Compound	Space group	System	Theory	Calculated band-gap energy [eV]	experiment
LaCuAg2Cl6	Fm-3m	at 2 GPa	PBE	0.00	-
TiSiO4	P2	-0.8% uniaxial strain along [010]	HSE06	5.80	-
σ-AlTa2	P4_2/mnm	at 5 GPa	PBE	0.00	AlTa2 (P42/mnm) at ambient pressure: band gap = 0 eV (metallic, no gap)
LiAg2Cl2Br	P3m1	-	PBE	1.76	-
Mg3H4O5	P-3m1	-1% uniaxial strain along [1-100]	PBE0@PBE	6.81	-
GeSi2O6	C2	+1% uniaxial strain along [010]	PBE	4.55	-
NbScLaNaO6	C2/m	+1% uniaxial strain along [100]	PBE	3.07	-
ordered AlAs0.25Sb0.75	R3m	-	PBE0	1.78	-
LiNa2SbO4	P-6m2	-	HSE03	0.00	-
SnHfSO	P3m1	-	LDA	0.00	-
Rh2O3(II)-type In2O3	-	-	HSE06@PBE	2.22	In2O3 (Ia-3): band gap = 2.6 eV (298 K, indirect)
NbN	I4_1md	-	HSE06	0.80	NbN (Fm-3m): band gap = 0 eV (a metal, no gap)